Calculated properties

Crystal; Symmetry; System; Theory; Remark; Net moment [μB/atom]; measured
TaZr3Co4; Pmmm; -; SCAN; -; 0.6; -
Mn4HgO5; I4/m; spins alternating (001) planes; r2SCAN meta-GGA; -; 0.0; -
Cs2LiMnH6; P-3m1; -; MS-B86bl; -; 0.2; -
MgLa3Ce3Sn; P-4m2; +3% biaxial strain in the (110) plane; DFT (PBEsol); -; 0.4; -
Mg2ZrMnN4; P2/m; -; r2SCAN meta-GGA; -; 0.4; -
MnCu4Hg5; P4/mmm; -1.2% biaxial strain in the (001) plane; OFR2; -; 0.4; -
LaRu2FeO6; R3; -2.4% biaxial strain in the (0001) plane; HSE06 hybrid DFT; doubtful; 0.3; -
Ce2YMn4Sn4; Immm; -; DFT (PBEsol); -; 1.0; -
B2 NiMn; -; +2% uniaxial strain along [001]; HSE06 hybrid DFT; -; 2.5; -
rhombohedral lanthanum orthoferrite; -; +2% uniaxial strain along [11-20], other dimensions held; HSE06 hybrid DFT; doubtful: the cells may differ in a second way, such as a distortion that only some of them made, so their differences needn't come from the stated change; 1.0; unstrained LaFeO3 (orthorhombic perovskite, Pnma): saturation moment per atom 0.0088 μB (single crystal, in a saturating field, weak ferromagnetic moment of canted antiferromagnet)
Mn2AlInN; P4/mmm; -; HSE06 hybrid DFT; -; 1.5; -
B2 AlFe; -; -; DFT-LDA; -; 0.3; -
NbMoIr2Co4; Cmmm; -; OFR2; -; 0.2; -
LaCrC2; Amm2; -; HSE06 hybrid DFT; -; 0.4; -
γ′-Ni3Al; Pm-3m; -; BEEF-vdW; -; 0.2; net moment 0.0563 μB/atom (at a low temperature)
IrNiCoCu; P3m1; -; r2SCAN meta-GGA; -; 0.8; -
Co4ZnSi3; R3; -2.4% biaxial strain in the (0001) plane, other dimensions held; DFT (PBEsol); -; 0.1; -
HfVPd10; C2/m; -; r2SCAN meta-GGA; doubtful; 0.0; -
MnPt2Sn; Fm-3m; -; r2SCAN meta-GGA; -; 1.1; -
GdKSe2; R-3m; on the lattice of GdTlSe2; PBEsol+SOC; -; 1.7; -
CrPt6Cu; Fm-3m; at 4 GPa; DFT-LDA; -; 0.3; -
Pb3ZrTiRuO9; Amm2; +2.4% biaxial strain in the (100) plane; PBEsol+U; -; 0.1; -
SrMnF6; P312; -; SCAN; -; 0.4; -
inverse Heusler Mn2CoAl; -; -; WC; doubtful; 0.5; net moment 0.482 μB/atom (on a polycrystal)
Co2PdSiO4; Fmm2; -1.5% biaxial strain in the (001) plane; r2SCAN meta-GGA; -; 0.8; -
NiF3 (nickel trifluoride); Pm-3m; on the lattice of TiF3; r2SCAN meta-GGA; -; 0.3; -
Co2Ni7; P-31m; -; DFT-LDA; -; 0.8; -
FeTe (iron(II) telluride); P6_3/mmc; -; WC; -; 1.1; -
MnPd2Zn; Fm-3m; -; DFT-LDA; -; 1.0; -
MnFe5Co2; I4/mmm; -; WC; -; 2.1; -
Ba4TiRuO8; Cmmm; -1% uniaxial strain along [010]; v2-sregTM; -; 0.1; -
CrAu4; I4/m; spins parallel; DFT-LDA; -; 0.7; -